tetragonal WCoNi2 (No. 139) was studied in PBEsol, where its a-axis lattice constant equals 3.499 Å, its c equals 7.446 Å, its calculated density equals 13.12 g/cm³, its average nearest-neighbour interatomic distance equals 2.474 Å and its minimum nearest-neighbour distance equals 2.474 Å.
Phosphorus replacing oxygen (P_O) in orthorhombic Cs2RbOCl (No. 63) (1 of 6 replaced) was studied in r2SCAN, where its a-axis lattice constant equals 4.463 Å, its unit-cell parameter b equals 15.15 Å, its c equals 10.70 Å, its average nearest-neighbor distance at the 6-coordinate dopant site equals 3.354 Å and its ΔV/V (per-atom volumes) equals 7.021 %.
rhombohedral HfZr2NbN4 (No. 166) was studied in r2SCAN, where its a-axis lattice constant equals 3.206 Å, its c equals 31.25 Å, its calculated density equals 9.130 g/cm³, its average nearest-neighbour interatomic distance equals 2.247 Å and its minimum nearest-neighbour distance equals 2.237 Å.
Within r2SCAN, Ga substituting for Hg (next to 3 S and 1 Te) in Cd2Hg2S3Te (Pm) (1 in 8) is found to have an a-axis lattice constant of 6.990 Å, a unit-cell parameter b of 4.325 Å, a c of 7.375 Å and a ΔV/V (per-atom volumes) of -0.581 %.
Within r2SCAN, IrPd3As8 (R-3) is found to have an a-axis lattice constant of 8.472 Å and a c of 10.49 Å.
Ta substituting for V in LuVO4 (Cmcm) (1 in 6) was studied in r2SCAN, where its a-axis lattice constant equals 5.823 Å, its unit-cell parameter b equals 8.634 Å, its c equals 6.916 Å, its average nearest-neighbor distance at the 4-coordinate dopant site equals 1.848 Å and its ΔV/V (per-atom volumes) equals 1.370 %.
Within PBEsol, cobalt replacing nickel (Co_Ni) in cubic MgNi2 (No. 227) (1 of 16 replaced) is found to have an a-axis lattice constant of 6.728 Å, an average nearest-neighbor distance at the 6-coordinate dopant site of 2.357 Å and a ΔV/V (per-atom volumes) of -0.036 %.
Within r2SCAN, orthorhombic ordered Mg0.25Cd0.75Te (No. 25) is found to have an a-axis lattice constant of 4.624 Å, a unit-cell parameter b of 9.239 Å and a c of 6.529 Å.
orthorhombic TaCuZn2 (No. 65) was studied in r2SCAN, where its a-axis lattice constant equals 3.979 Å, its unit-cell parameter b equals 3.985 Å, its c equals 7.111 Å, its calculated density equals 11.05 g/cm³, its average nearest-neighbour interatomic distance equals 2.601 Å and its mean bond length at the Cu site for 12-fold coordination equals 2.626 Å.
Bismuth replacing titanium (Bi_Ti) in lithium niobate-type MgTiO3 (1 of 8 replaced) was studied in r2SCAN, where its a-axis lattice constant equals 5.120 Å, its c equals 13.88 Å, its average nearest-neighbor distance at the 3-coordinate dopant site equals 2.132 Å and its ΔV/V (per-atom volumes) equals 3.223 %.
Within r2SCAN, thortveitite-type In2Si2O7 is found to have an a-axis lattice constant of 6.650 Å, a unit-cell parameter b of 8.634 Å and a c of 4.711 Å. As measured, In2Si2O7 (C2/m) has a = 6.626, b = 8.604, c = 4.707 Å (single crystal, 300 K, single-crystal X-ray diffraction, on the paper's own axes).
tetragonal In2AlTe4 (No. 121) was studied in PBEsol, where its a-axis lattice constant equals 6.942 Å and its c equals 9.833 Å.